Simulation summary

DFT (r2SCAN) predicts that Ga3CuNd3 [C2/m] has a formation enthalpy of -0.60 eV/atom.

DFT (r2SCAN) predicts that Ti5Si3N [P6_3/mcm] has a G of 130 GPa and a Young's modulus of 312 GPa.

DFT (r2SCAN) gives the (116) surface of MnPt2 [I41/amd] a surface energy of 1.76 J/m^2.

r2SCAN+rVV10 gives BiScO4 [P2/c] an average volume per atom of 12.5 Å^3/atom.

DFT (r2SCAN) gives the (0001) surface of Ir2Si3 [P63/mmc] a work function of 4.67 eV.

DFT (r2SCAN) gives the (101) surface of Sc2Ge2O7 [P21/c] a surface energy of 1.13 J/m^2.

DFT (r2SCAN) predicts that a (210) slab of ZnFe8 [I4/mmm] has a surface energy of 2.35 J/m^2.

Boltzmann equation in r2SCAN+rVV10 gives chalcopyrite InAgTe2 a wave-like tunneling fraction of the lattice thermal conductivity at 300 K from the Boltzmann transport equation with r2SCAN of 5.81 %, a κ_lat anisotropy (most conductive over least conductive direction) at T = 300 K in r2SCAN with a dispersion correction of 1.09, a lattice thermal conductivity along the least conductive direction at 300 K (dispersion-corrected r2SCAN) of 1.54 W m⁻¹ K⁻¹, a r2SCAN+vdW average phonon linewidth-to-frequency ratio at 300 K of 5.0 % and an orientation-averaged phonon thermal conductivity at 300 K from r²SCAN Boltzmann transport calculations of 1.58 W m⁻¹ K⁻¹. When InAgTe2 (I-42d) is measured, the thermal conductivity is 1.55 W/(m K) (chalcopyrite).

DFT (r2SCAN) gives Mn3Pd7 [C2/m] a calculated electronic band gap of 0.00 eV.

Boltzmann equation in r2SCAN, with S's mass set to 8 predicts that Al2SiS [I-42d] (temperature: 300, mass of: S, mass: 8.0) has a share of κ_lat due to interband phonon tunnelling at 300 K (r2SCAN, Boltzmann equation, mass substitution on one element) of 0.75 %, a four-phonon contribution to the total scattering rate of heat-carrying phonons at 300 K with one element's mass modified (BTE, r2SCAN) of 8.2 %, a mean free path above which phonons carry half of the heat at 300 K (Boltzmann transport equation, r²SCAN, altered mass for one element) of 225.9 nm, an a-axis lattice thermal conductivity κ_lat at 300 K with mass substitution on one element (r2SCAN, phonon BTE) of 28.42 W m⁻¹ K⁻¹, a κL along b at 300 K (r2SCAN, phonon BTE, modified mass for one element) of 28.42 W m⁻¹ K⁻¹ and a c-axis lattice thermal conductivity at 300 K from the Boltzmann transport equation in r2SCAN with the atomic mass of one element altered of 28.98 W m⁻¹ K⁻¹.

r2SCAN+rVV10 predicts that YTlP2Se6 [P2_1] has a net magnetic moment μ of 0.00 μB/atom.

DFT (r2SCAN) gives CuCdAuSiTe4 [I-4] a λ (r2SCAN, 0.1 holes/atom) of 0.51, a logarithmic average phonon frequency ω_log at 0.1 holes per atom in r2SCAN of 6.9 meV, a r2SCAN-based critical temperature for superconductivity in anisotropic theory under p-type doping of 0.1 holes per atom of 0.9 K and a r2SCAN-calculated critical temperature for superconductivity at a hole doping level of 0.1 per atom of 0.8 K.

r2SCAN+rVV10 gives the (111) surface of RaF2 [Fm-3m] an E_vac − E_VBM of 7.38 eV.

DFT (r2SCAN) gives In4Na8K [I4/mmm] a G of 9 GPa and a Young's modulus of 22 GPa.

hybrid DFT (HSE06) gives Zn2GeS4 [I-4] a calculated Eg (direct) of 3.11 eV, a density ρ of 3.75 g/cm^3 and a decomposition energy (negative if stable) of 32 meV/atom.

r2SCAN+rVV10 gives YB [R-3m] a G of 31 GPa and a Young's modulus of 83 GPa.

a fit to the RPA's screening (on r2SCAN's bands) gives double perovskite MoZnBa2O6 an inverse range of the dielectric screening of 1.45 Å⁻¹.

DFT (r2SCAN) gives MgNa2SiO4 [Pc] an average volume per atom of 12.6 Å^3/atom. Measurements on it find a volume of 12.65 Å³/atom (diffraction).

DFT (r2SCAN) predicts that BaCu4O4 [P4/nbm] has a width of the spectral range with hyperbolic behavior of 0.00 eV, a C* (CIE L*C*h) of 9, a CIELAB lightness of 46, an a* (redness/greenness) of 9, a b* component in CIE L*a*b* color space of 0.0 and a minimum ħω_p over polarizations of 0.68 eV.

hybrid DFT (HSE06) predicts that TaLiO2 [P6_3/mmc] has a calculated Eg (direct) of 2.71 eV.

r2SCAN+DMFT at 600 K with a fixed double counting gives Ga3Fe5Ge2 [P4/mmm] (double counting: fixed, bands: r2scan, kelvin: 600, wavelength: 5000) a paramagnetic gap from the DMFT optics calculation of 0.0 eV, a reflectivity at 5000 nm (DMFT) of 83 %, an optical absorption coefficient α at λ = 5000 nm (DMFT) of 26.8 per μm, a conductivity spectral weight from 0 to 0.5 eV in DMFT, normalised to its band-theory value of 53 %, a DMFT solar absorptance of a flat surface of 41.4 % and a DMFT-calculated visible light transmission (VLT) through a 10 nm metal layer of 22 %.

DFT (r2SCAN) predicts that Ag2ZnSiTeSe3 [Cm] has a G of 17 GPa and a Young's modulus of 46 GPa.

hybrid DFT (HSE06) gives calcium ferrite-type In2SrO4 a calculated electronic band gap of 3.51 eV. When In2SrO4 (Pnma) is measured, the band gap is 3.6 eV (tunnel structure).

Boltzmann equation in r2SCAN, with Pb's mass set to 118.7 gives Zn2PbSiAs4 [I-4] (temperature: 300, mass of: Pb, mass: 118.7) a share of κ_lat due to interband phonon tunnelling at 300 K (r2SCAN, Boltzmann equation, mass substitution on one element) of 0.78 %, a four-phonon contribution to the total scattering rate of heat-carrying phonons at 300 K with one element's mass modified (BTE, r2SCAN) of 9.3 %, a mean free path above which phonons carry half of the heat at 300 K (Boltzmann transport equation, r²SCAN, altered mass for one element) of 174.7 nm, an a-axis lattice thermal conductivity κ_lat at 300 K with mass substitution on one element (r2SCAN, phonon BTE) of 11.44 W m⁻¹ K⁻¹, a κL along b at 300 K (r2SCAN, phonon BTE, modified mass for one element) of 11.44 W m⁻¹ K⁻¹ and a c-axis lattice thermal conductivity at 300 K from the Boltzmann transport equation in r2SCAN with the atomic mass of one element altered of 10.68 W m⁻¹ K⁻¹.